Computed values

According to PBEsol, orthorhombic HfNb₃Ge₄ (space group Pmmn) (on the lattice of HfNb3Si4) has an electronic density of states near the Fermi level (within about 0.4 eV) of 0.473 states/eV per atom.
At the LDA level, rhombohedral NiAl (nickel monoaluminide) (space group R3̄m) (-0.8% biaxial strain in the (0001) plane) shows an atomic volume of 11.5 Å³/atom. As measured, unstrained NiAl (Pm-3m) has a volume of 11.96 Å³/atom (diffraction).
At the PBEsol level, Na2FeCdAs2 (space group P-4m2) (spins alternating (100) planes) shows an atomic volume of 20.7 Å³/atom.
According to PBE, cubic ordered Ba₀.₅Ca₀.₅ (space group Pm3̄m) has an atomic volume of 52.9 Å³/atom.
At the PBE level, cubic AgCu₂Sn (space group F4̄3m) shows a formation enthalpy of 0.12 eV atom⁻¹.
At the PET-OMat-S (machine-learned potential) level, rhombohedral ordered Al₀.₂Sc₀.₈N (space group R3̄m) (-1% biaxial strain in the (0001) plane) shows an atomic volume of 10.7 Å³/atom.
According to PBE+U, monoclinic Ag₂NiP₂O₇ (space group C2/c) has a lattice parameter a of 16.90 Å, a unit-cell parameter b of 5.010 Å, a length of lattice vector c of 9.084 Å and a lattice angle β of the conventional cell of 115.7 deg.
According to PBE, hexagonal Na (sodium) (space group P6₃/mmc) has a basal-plane ρλ of 14.12 10⁻¹⁶ Ω m² and a ρ0λ along c of 14.09 10⁻¹⁶ Ω m².
At the r²SCAN level, monoclinic ordered AlW₀.₅Mo₀.₅ (space group C2/m) shows a lattice parameter a of 5.434 Å, a unit-cell parameter b of 8.537 Å, a length of lattice vector c of 2.717 Å, a theoretical density of 9.144 g/cm³, an average nearest-neighbor distance of 2.690 Å and a lattice angle β of the conventional cell of 105.9 deg.
According to PBEsol, wurtzite CuCl (space group P63mc) (+1.5% biaxial strain in the (0001) plane) (remark: doubtful) has a lowest Γ-point phonon frequency excluding acoustic modes (imaginary reported as negative) of 23.95 cm^-1.
According to PBE+D3(BJ), monoclinic In₃Se₂S (space group Cm) has a lattice parameter a of 16.63 Å, a unit-cell parameter b of 3.986 Å, a length of lattice vector c of 12.39 Å, a theoretical density of 5.225 g/cm³, an average nearest-neighbor distance of 2.599 Å and a lattice angle β of the conventional cell of 124.2 deg.
At the r²SCAN level, tetragonal CsGeI₂Br (space group P4/mmm) shows a hole effective mass (harmonic mean over directions) of 0.059 m₀.
At the PBE level, a sheet of ZrSnS₄ (on the lattice of ZrSnSe4) shows an electron affinity of 6.25 eV.
According to PBE+rVV10L, monoclinic LuZrPtAu₃ (space group Cm) has a total DOS at the Fermi energy of 0.365 states/eV per atom.
According to PBEsol, hexagonal AgYO₂ (space group P6₃/mmc) (-1.5% biaxial strain in the (11-20) plane, other dimensions held) has an average nearest-neighbor distance of 2.062 Å, a minimum first-shell distance around Y of 2.234 Å and a longest Y–neighbour distance in the first coordination sphere of 2.243 Å.
At the SCAN level, orthorhombic Ta₂O₅ (tantalum pentoxide) (space group Pmm2) (+3% biaxial strain in the (001) plane) shows a calculated minimum direct band gap of 2.752 eV. Measurements on unstrained Ta2O5 (Amm2) find a band gap of 4.0 eV (powder, diffuse reflectance).
According to HSE06, tetragonal ordered GaP₀.₅As₀.₅ (space group P4̄m2) has a calculated minimum direct band gap of 1.703 eV. As measured, GaP0.5As0.5 (alloy, F-43m) has a smallest direct gap of 2.04 eV (polycrystal, 1e+17 carriers per cm³, 300 K, electroreflectance).
At the r²SCAN+rVV10 level, tetragonal LuScAl₂O₆ (space group P4/mmm) shows a hole effective mass (harmonic mean over directions) of 0.697 m₀.
According to PBEsol, beta-MnNi has a net magnetization of 2.15 μB/atom.
At the PBEsol level, a sheet of NaGaSe₂ (on the lattice of InGaSe2) shows an electronic density of states near the Fermi level (within about 0.2 eV) of 1.270 states/eV per atom.
At the MACE-MPA-0 (machine-learned potential) level, GaP (space group R-3m) (-0.75% biaxial strain in the (0001) plane) shows a strain-induced change in total energy of 1.411 meV atom⁻¹ and an average of the two in-plane principal stresses (tension taken as positive) of -1.490 GPa.
At the PET-OMat-S (machine-learned potential) level, tetragonal LiBeBi (space group P4/nmm) shows a bulk modulus of 35 GPa.
According to r²SCAN, Cs2SiF6 (space group Fm-3m) (on the lattice of Rb2SiF6) (remark: without LO-TO splitting) has an ω_max(Γ) of 734 cm^-1. Measurements on unstrained Cs2SiF6 (Fm-3m) find a highest zone-centre phonon of 723 cm⁻¹ (powder, infrared absorption in Nujol mull).
At the PBEsol level, Cr3Si-type Nb₃Pt (at 6 GPa) shows an atomic volume of 16.4 Å³/atom. When Nb3Pt (Pm-3n) at ambient pressure is measured, the volume is 17.13 Å³/atom (diffraction).
According to PBE+U, Gd2Re3Al2B4 (space group C2/c) has a largest single-site spin moment (m_max) of 6.920 Bohr magnetons.
At the PBEsol level, orthorhombic VMn₃O₈ (space group Pmmm) shows a net magnetization of 0.30 μB/atom.
According to HSE06@PBE, orthorhombic PbAl₂HfO₆ (space group Imm2) (-3% biaxial strain in the (010) plane) has a calculated minimum direct band gap of 4.824 eV.
At the PBE level, BiRuO3 (space group R3m) shows an atomic volume of 13.4 Å³/atom.
According to LDA, rhombohedral ordered Mg₀.₅Zn₀.₅O (space group R3̄m) has a calculated band-gap energy of 2.60 eV. Experimentally, Mg0.5Zn0.5O (alloy, P63mc) has a band gap of 4.5 eV (film).
According to LDA, monoclinic TiSiN₂O (space group Cc) (+2.4% biaxial strain in the (001) plane, other dimensions held) has a strain-induced change in total energy of 13.46 meV atom⁻¹ and an average of the two in-plane principal stresses (tension taken as positive) of 6.647 GPa.
At the PBE level, cubic PbScO₃ (space group Pm3̄m) shows a calculated band-gap energy of 0.00 eV.
At the SevenNet-l3i5+D3(BJ) (machine-learned potential) level, orthorhombic Sb₂Te₃ (antimony telluride) (space group Pnma) shows a bulk modulus of 30 GPa. Experimentally, Sb2Te3 (R-3m) has a bulk modulus of 30.2 GPa (powder, high-pressure X-ray diffraction).